CoNi (space group No. 187) / GGA-PBEsol / density of states within about 0.2 eV of the Fermi level 1.000 states/eV per atom / mean Fermi velocity 3.361 10⁵ m/s / spin polarisation near the Fermi level -69.67 % / largest spin moment on one atom 1.750 μB; vs expt.: CoNi (Fm-3m): ordered moment = 1.8 μB (for Co, neutron diffraction)
GeC3 (space group P-4m2) / PET-OMAD-S (machine-learned potential) / volume 9 Å³/atom
InS (space group No. 58), Ge_S, on 1 of 16 sublattice sites / r²SCAN / substitution energy 2.9 eV
Mg₂WRh₃ (space group No. 123) / optB88-vdW / density of states within about 0.4 eV of the Fermi level 0.621 states/eV per atom
MnFe5Ni6 (space group C2/m) / GGA-PBEsol / net magnetic moment 1.5 μB/atom
TiHf₂C₂N (space group No. 156), P_C (next to 3 Hf and 3 Ti), on 1 of 8 sublattice sites / r²SCAN / density of states within about 0.4 eV of the Fermi level 0.270 states/eV per atom
Ru2Co (space group P-6m2), (11-20) surface, 4.0 Å film / GGA-PBEsol / density of states within about 0.2 eV of the Fermi level 1.369 states/eV per atom / spin polarisation near the Fermi level 7.30 % / largest spin moment on one atom 1.635 μB
ZrSe₂Br₂ (space group No. 2), two-dimensional crystal, layer count 1 / HSE06+D3 / electron affinity 4.1 eV
HfPd2Au (space group P4/mmm), neutral Hf-on-Au antisite, 32-atom cell, from the pure elements / r²SCAN / formation energy 0.7 eV
Ag₆P₂Te₇S (space group No. 6) / PET-OMat-S (machine-learned potential) / bulk modulus 37 GPa
Rb₂CdF₂Cl₂(100) surface (space group No. 139), 11.4 Å thick film / LDA / electron affinity 2.8 eV
FeCo₄Ga₅ (space group No. 123) / WC / computed band gap 0.0 eV
U₂IrC₂ (space group No. 139) / OFR2 / density of states within about 0.4 eV of the Fermi level 1.264 states/eV per atom / spin polarisation near the Fermi level 53.46 % / largest spin moment on one atom 1.001 μB
Pd₂Ni(110) surface (space group No. 71), 10.8 Å thick film / r²SCAN+rVV10 / density of states within about 0.2 eV of the Fermi level 0.799 states/eV per atom / spin polarisation near the Fermi level -65.46 % / largest spin moment on one atom 1.197 μB
rhombohedral BaTiO₃ (space group No. 160) / SevenNet-l3i5 (machine-learned potential) / volume 14 Å³/atom; vs expt.: volume = 12.84 Å³/atom (diffraction)
Hf4BN2 (space group Cmcm), O substituting for N, 1 in 12 / HSE / substitution energy -1.2 eV
Pb₃SnS₄ (space group No. 166) / HSE / computed widest gap near the Fermi level 0.551 eV / computed gap between filled and empty levels 0.551 eV
Y2S2Se (space group Immm), (010) surface, 10.7 Å film / GGA-PBEsol / computed smallest direct gap 2.034 eV
NbWRuCo₅ (space group No. 25), V_Co⁰ (site 2 of 5), 32-atom host supercell / r²SCAN / mean outward shift of the defect site's first shell of neighbours -0.005 Å / largest shift of a host atom 0.089 Å
CuNiIrS₄ (space group No. 74), Cuᵢ⁰, 28-atom host supercell / SG4 / density of states within about 0.4 eV of the Fermi level 0.482 states/eV per atom
CrIr₂, (001) thin film, film thickness ca. 8 Å, {0001} surface in the underlying hexagonal setting / SCAN+rVV10 / computed band gap 0.0 eV
Hf2TaS3Se3 (space group P3m1), neutral S-on-Hf antisite (site 1 of 2), 36-atom cell / LDA / density of states within about 0.4 eV of the Fermi level 0.270 states/eV per atom
TiPt₄S₄Se₆ (space group No. 156), Tiᵢ⁰, 45-atom supercell, elemental reference states / SevenNet-0 (machine-learned potential) (remark: doubtful: it includes the strain energy of another functional's geometry) / formation energy -2.7 eV
Sr₂MgAu, (110) thin film, ~8 Å thick, indexed on the ordered crystal's axes, outermost Au replaced by Pt / GGA-PBEsol / mean distance to the nearest neighbour 3.188 Å / height between the outermost atoms 5.459 Å / distance from a replaced site to the nearest atom of the rest of the film 2.966 Å